[r2SCAN meta-GGA] zinc-blende beryllium selenide (space group F-43m, no. 216): bulk modulus K = 80 GPa; vs experimental value: bulk modulus = 92.2 GPa (zinc blende (B3), powder, 300 K)
[r2SCAN meta-GGA] LaHfRh (space group P4/nmm): bulk modulus K = 91 GPa
[r2SCAN meta-GGA] Ac2PuO6 (space group Pnnm, no. 58): bulk modulus K = 80 GPa
[r2SCAN meta-GGA] Mn5GeB2 (space group I4/mcm, no. 140): bulk modulus K = 126 GPa
[r2SCAN meta-GGA] HfFe3B2 (space group P6/mmm): bulk modulus K = 234 GPa
[r2SCAN+U] Mn3GeO6 (space group R3): bulk modulus K = 181 GPa
[r2SCAN meta-GGA] BaSr7MnTi7O24 (space group R3m): bulk modulus K = 158 GPa
[r2SCAN meta-GGA] magnesium acetylide (space group P4_2/mnm, no. 136): bulk modulus K = 83 GPa
[r2SCAN meta-GGA] C6H12PN3 (space group R3m): bulk modulus K = 8 GPa
[r2SCAN meta-GGA] YSc5N6 (space group C2/m, no. 12): bulk modulus K = 203 GPa
[r2SCAN meta-GGA] V5Ga2C3 (space group R-3m, no. 166): bulk modulus K = 204 GPa
[r2SCAN meta-GGA] SrAuAl6 (space group P4/mmm, no. 123): bulk modulus K = 76 GPa